Benchmark for Ce3B2N4 (Immm)

Volume: calculated: r²SCAN 12.95 Å³/atom; PBE 12.84 Å³/atom | experiment: 13.40 Å³/atom (diffraction)
Density: calculated: r²SCAN 7.1 g/cm³; PBE 7.16 g/cm³ | experiment: 6.86 g/cm³ (orthorhombic, single crystal, calculated from X-ray cell)